Calculated properties

- LiFe6Ge4 (R-3m), (02-21) surface: r²SCAN work function φ 4.50 eV
- ZrSnSe4 (P2/m): rev-vdW-DF2 V/N 25.9 Å³/atom
- CdAu2O4 (I41/a): r2SCAN+U net spin moment 0.00 μB per atom
- BaSrZnWO6 (F-43m), gap: G0W0, wavelength: 193, period: 100, width: 30, height: 150: r2SCAN with the gap of G₀W₀@r2SCAN, with independent particles real part of the film's complex refractive index at 193 nm 2.77, thin-film extinction coefficient (k) at λ = 193 nm 1.17
- KAgCd (Imma): isotropic Eliashberg theory in r2SCAN isotropic Eliashberg T_c 0.0 K
- Mg30MnNbO32 (P4/mmm): r2SCAN+U ρ 3.80 g/cm^3, decomposition energy (negative if stable) 56 meV/atom
- Mn3Fe3Ga2 (Pmmm): r²SCAN calculated band gap 0.00 eV
- TaMo4 (I4/mmm): r²SCAN ρ 11.67 g/cm^3, decomposition energy (negative if stable) -2 meV/atom, cohesive energy 6.21 eV/atom, Fermi-level density of states 0.37 per eV per atom
- chalcopyrite copper gallium telluride: Boltzmann equation in r2SCAN+rVV10 wave-like tunneling fraction of the lattice thermal conductivity at room temperature from the Boltzmann transport equation with r2SCAN 1.21 %, lattice thermal conductivity anisotropy ratio κ_max/κ_min at room temperature (BTE, r2SCAN) 1.00, 300 K lattice thermal conductivity (LTC) in the lowest-κ direction from r2SCAN Boltzmann transport calculations 13.18 W/(m·K), r2SCAN Boltzmann-equation mean phonon linewidth relative to frequency at room temperature 0.98 %, direction-averaged lattice thermal conductivity κ_L at room temperature from dispersion-corrected r2SCAN 13.2 W/(m·K) [experiment: thermal conductivity 8 W/(m K) (polycrystal, 295 K, laser flash with Dulong-Petit heat capacity)]
- orthorhombic calcium ferrate(IV): r²SCAN stabilisation energy of non-collinear magnetic order with respect to the lowest-energy collinear order 0.0 meV per magnetic atom, energy gain of noncollinear order at fixed geometry 0.0 meV per magnetic atom, noncoplanar stabilization energy relative to the most stable coplanar or collinear spin configuration 0.0 meV per magnetic atom, stabilization energy of the most stable spin configuration found, collinear or not, relative to the trial's own configuration 0.0 meV per magnetic atom, net moment per magnetic atom from an unconstrained noncollinear calculation 3.89 μ_B, magnetization allowing for noncollinear spins 0.86 T
- Ca3CdO4 (Pmmn): the Bethe-Salpeter equation for an X-ray absorption spectrum (on r2SCAN's bands) (remark: at one of O's 3 sites) X-ray absorption cross section at the first maximum of the oxygen K edge from the Bethe–Salpeter equation 1.41 Mb
- tetragonal germanium dioxide, temperature: 900, bands: hse06, doping: 21: Boltzmann transport at a constant relaxation time (r2SCAN's bands fitted to HSE06's, with spin-orbit coupling) maximum p-type power factor at 900 K (τ = 10 fs) 25.0 μW/(cm K²), maximum p-type power factor along the best axis at 900 K (τ = 10 fs) 25.8 μW/(cm K²), peak σS² along the most favourable axis relative to σS² along the least favourable axis at equal p-type doping (900 K) 1.0
- Na2PdP (Cmcm): r2SCAN+rVV10 formation energy -0.48 eV/atom
- cubic perovskite BaNbO3 (Pm-3m): r²SCAN RMS Fermi velocity v_F,rms 6.82 10⁵ m/s
- Pd5CdAs (P4/mmm): r²SCAN formation energy -0.42 eV/atom
- TiSCl (Pmmn): r2SCAN+rVV10 net spin moment 0.00 μB per atom
- Pd8Ge(110) slab (I4/mmm): r2SCAN+rVV10 γ_surf 1.85 J/m^2
- Sc2TeS2 (Immm): r2SCAN+rVV10 r2SCAN-BTE κ_l ∥ a at room temperature 7.38 W/(m·K), r2SCAN lattice thermal conductivity κ_L in the b direction at room temperature from the phonon Boltzmann equation 8.01 W/(m·K), lattice thermal conductivity κ_L in the c direction at room temperature from the phonon BTE with the r2SCAN functional 4.66 W/(m·K), mean free path above which phonons carry half of the heat at room temperature (Boltzmann transport, r²SCAN) 24.1 nm, lattice contribution to the thermal conductivity at room temperature (directional average, single isotope per element, r2SCAN + BTE) 6.76 W/(m·K), Γ_4ph/Γ_total of heat-carrying phonons at room temperature (r2SCAN, BTE) 19.2 %
- HfNbInC (P63mc), spin-orbit: if heavy: the bands' velocities (r2SCAN, with PBEsol's spin-orbit correction) bare plasma frequency from the r2SCAN functional, after any correction for spin-orbit effects 2.90 eV
- Zr4Ni3Rh(110) slab (Pmm2), no spin: r²SCAN γ_surf 1.83 J/m^2
- Ag5BiO4 (P21/c): r²SCAN rigidity modulus 13 GPa, modulus of elasticity in tension 37 GPa
- Sr2MgUO6(10-1) slab (P21/c): r²SCAN γ_surf 1.09 J/m^2
- RuZn6 (Pm-3): r²SCAN formation energy 0.11 eV/atom
- AgZn2GaS4 (I-42m): HSE electronic contribution to the dielectric constant 5.45, lowest zone-center optical phonon frequency 61 1/cm, highest zone-centre vibrational frequency including the LO shift 389 1/cm